DFT-r2SCAN gives KIF2 [P63/mmc] (-1.5% biaxial strain in the (10-10) plane) a strain energy of 1.106 meV per atom and an avg. in-plane stress (+ = tension) of -0.468 GPa.
r²SCAN+rVV10 predicts that graphane (CH) [P-3m1] has a mass per unit volume of 1.712 g/cm³, a mean nearest-neighbour distance of 1.107 angstrom, a unit-cell edge length a of 2.526 angstrom, a cell parameter along the c axis of 4.569 angstrom and an average distance from the C site to its first coordination shell of 1.107 angstrom.
DFT-PBEsol gives C2Hf2NTa [I4mm] a B0 of 289 GPa.
HSE03 predicts that Fr2AgGaF6 [Fm-3m] (+1.5% biaxial strain in the (111) plane) has a computed Eg^dir of 4.576 eV, a strain energy of 1.649 meV per atom and an avg. in-plane stress (+ = tension) of 0.956 GPa.
DFT-PBEsol predicts that OSe2VY [C2/m] has a lowest zone-centre optic mode frequency (negative when imaginary) of 75.35 cm^-1.
PBEsol+DMFT gives VTe2 [P-6m2] (+1% biaxial strain in the (0001) plane) a computed band gap of 0.00 eV.
DFT-r2SCAN gives CLi [Immm] a formation energy per atom of -0.16 eV atom⁻¹. When it is measured, the formation enthalpy is -59.4 kJ/mol for Li2C2, or -0.154 eV per atom (give or take 0.022, at 298 K, from the heat of hydrolysis).
DD-r²SCANH gives As2In7P5 [R3m] a computed Eg^dir of 0.974 eV.
SOGGA predicts that CaZrTi2O7 [C2] (remark: doubtful: it includes the strain energy of another functional's geometry) has a formation energy per atom of -3.20 eV atom⁻¹. Experimentally, CaZrTi2O7 (zirconolite, C2/c) has a formation enthalpy of -3713.8 kJ/mol (298.15 K, oxide melt solution calorimetry).
LDA (VWN) gives L12 Ir3Ta [Pm-3m] a N(E) within ~0.2 eV of EF of 0.382 states/eV per atom and a Fermi-surface average of vF of 5.970 10⁵ m/s.
optB88-vdW gives Ag3CaSi2 [Cmmm] a computed band gap of 0.00 eV.
optB86b-vdW predicts that CsF6Os [R-3m] (remark: doubtful: it includes the strain energy of another functional's geometry) has a formation energy per atom of -2.22 eV atom⁻¹.
revTPSS gives HfRu2Si2 [I4/mmm] (remark: doubtful: it includes the strain energy of another functional's geometry) a formation energy per atom of -0.78 eV atom⁻¹.
DFT (LDA) gives ordered In0.25Al0.75As0.5Sb0.25P0.25 [Pm] an electron effective mass of 0.12 m_0.
DFT-HSE06 gives Pd4Pt4Ag [I4/mmm] a N(E) within ~0.4 eV of EF of 0.870 states/eV per atom and a mixing energy relative to Pt8Ag and Pd8Ag in the I4/mmm structure of -22.45 meV per atom.
DFT-PBEsol predicts that B3CMn8 [P422] has a lowest zone-centre optic mode frequency (negative when imaginary) of -146.3 cm^-1.
optB88-vdW predicts that Ag2AsS3 [Imm2] (-1.5% biaxial strain in the (100) plane) has an atomic volume of 22.4 A^3/atom.
PET-MAD-S 1.6 (machine-learned potential) gives CaAgZnAl2 [Imm2] (remark: without LO-TO splitting) a highest Γ-point phonon frequency of 323 cm^-1.
DFT-HSE06 gives tetragonal O3PbTi (+3% biaxial strain parallel to (100), zero out-of-plane strain) a computed band gap of 3.21 eV.
DFT-PBEsol predicts that BeSTe2Zn2 [Imm2] (remark: doubtful) has an average high-frequency dielectric constant of 7.877 and a direction-averaged n(0) of 2.807.
DFT (LDA) gives ordered BeZnS1.25Se0.75 [P3m1] (remark: doubtful: it includes the strain energy of another functional's geometry) a formation energy per atom of -0.87 eV atom⁻¹.
DFT-HSE06 predicts that As3BIn4Sb2 [Cm] (remark: doubtful: the gap is so narrow that the bands may be inverted) has an electron effective mass of 0.03 m_0.
DFT (LDA) predicts that CoBiTe [Pmn21] has a computed band gap of 0.00 eV.
DFT-HSE06 predicts that BaBiClO2 [Cmcm] has a computed band gap of 4.35 eV. When it is measured, the band gap is 3.71 eV (powder, UV-vis diffuse reflectance).